When SiC (R3m) is measured, the band gap is 2.86 eV (21R, exciton energy gap, at 4.2 or 6 K). 21R-silicon carbide was studied in DD-r²SCANH, where its calculated Eg equals 3.1 eV.
Rb₂CaMgAs₂ (P4̄m2) (same cell size and shape as Rb₂CaMgSb₂) was studied in r²SCAN, where its calculated Eg equals 1.0 eV.
Within HSE06, Au₂CuSbS₄ (I4̄2m) (same cell size and shape as Ag₂CuSbS₄) is found to have a calculated Eg of 0.0 eV.
Within LDA, ordered Sn₀.₂Ge₀.₁Si₀.₇ (Imm2) (remark: doubtful: the gap is so narrow that the bands may be crossed or inverted) is found to have a calculated Eg of 0.1 eV.
Within HSE06@PBE, cubic potassium hexafluorogermanate is found to have a calculated Eg of 8.7 eV.
RbH₂PO₃S (Cm) (same cell size and shape as KH₂PO₃S) was studied in r²SCAN50, where its calculated Eg equals 9.0 eV.
Within sX-LDA, Sn₂PtS₃Se₃ (P3m1) (under 2 GPa) is found to have a calculated Eg of 0.2 eV.
IrAgSn4 (P4/mmm) was studied in MS-B86bl, where its calculated Eg equals 0.0 eV.
Within HSE06, CaMg₂As₂O₈ (P3̄) (same cell size and shape as CaMg₂P₂O₈) is found to have a calculated Eg of 6.0 eV.
Measurements on Be3N2 (Ia-3) find a band gap of 3.8 eV (film, ellipsometry). beta-beryllium nitride was studied in r²SCAN50, where its calculated Eg equals 7.7 eV.
Within PBEsol+SOC, MoRh₆Ga (P4/mmm) is found to have a calculated Eg of 0.0 eV.
Within PBEsol+SOC, NbW₄TiC₆ (P6̄m2) is found to have a calculated Eg of 0.0 eV.
Co₂RuSi₂ (I4/mmm) (-1% isotropic strain within the (001) plane) was studied in HSE06, where its calculated Eg equals 0.0 eV.
LiZnSO₄F (C2/c) was studied in GW (G0W0 from r²SCAN), where its calculated Eg equals 7.9 eV.
HgPb₂Cl₄ (C2/m) (same cell size and shape as HgPb₂Br₄) was studied in HSE06, where its calculated Eg equals 2.9 eV.
Within HSE06, PdCu4 (I4/m) (+0.75% uniaxial strain along [001]) is found to have a calculated Eg of 0.0 eV.
Ag₃SO₄F (P4̄3m) (uniaxial strain ∥ [110]: -3%, transverse dimensions constant) was studied in HSE06, where its calculated Eg equals 2.6 eV.
ordered Sc₀.₇₅Al₀.₂₅N (Pm3̄m) was studied in PBE0, where its calculated Eg equals 2.1 eV.
Lu₂BiAsO₈ (C2) (same cell size and shape as Lu₂BiSbO₈) was studied in HISS, where its calculated Eg equals 3.7 eV.
As measured, CdTe (hexagonal, P63mc) has an optical gap of 1.41 eV (SILAR-grown polycrystalline film, 272 nm thick, grain size about 22 nm). Within HSE06, wurtzite CdTe (P63mc) (+3% biaxial strain in the (11-20) plane) is found to have a calculated Eg of 1.2 eV.
In the lab, unstrained TiB2 (P6/mmm) shows a band gap of 0 eV (a metal, no gap). AlB2-type titanium diboride (uniaxially strained by -0.75% along [112̄0]) was studied in PBEsol, where its calculated Eg equals 0.0 eV.
In experiments on SnS2 (P63mc), the band gap is 2.22 eV (4-layer polytype, optical absorption). Within HSE06+D3, 4H-tin disulfide is found to have a calculated Eg of 2.4 eV.
SrZnCdF6 (P312) (+2% biaxial strain in the (0001) plane) was studied in HSE06, where its calculated Eg equals 6.4 eV.
Within SG4, AsPO₂F₆ (P1̄) is found to have a calculated Eg of 5.0 eV.
Within HSE06, K3VO4 (I-42m) is found to have a calculated Eg of 5.2 eV.
Within r²SCAN, RbInO₂ (R3̄m) (uniaxially strained by +3% along [0001]) is found to have a calculated Eg of 2.7 eV.
Pd₂Al (Cmc2₁) (same cell size and shape as Au₂Al) was studied in HSE06 (remark: doubtful: it relaxed to a cell whose proportions differ from the given one's by over 8%), where its calculated Eg equals 0.0 eV.
Pb5S2Se3 (I4/mmm) was studied in HSE06, where its calculated Eg equals 0.8 eV.
Mg₃HfPd₄ (P4/mmm) was studied in HSE06, where its calculated Eg equals 0.0 eV.
Within HSE06, Cd₃SnSe₄ (I4̄2m) (same cell size and shape as Cd₃ZnSe₄) is found to have a calculated Eg of 1.4 eV.
ordered MgSe₀.₅Te₀.₅ (I4̄2d) (+1.5% isotropic strain within the (100) plane) was studied in GW (G0W0 from r²SCAN), where its calculated Eg equals 3.9 eV.
Within HSE06, Ru₂CuNi (Pmm2) is found to have a calculated Eg of 0.0 eV.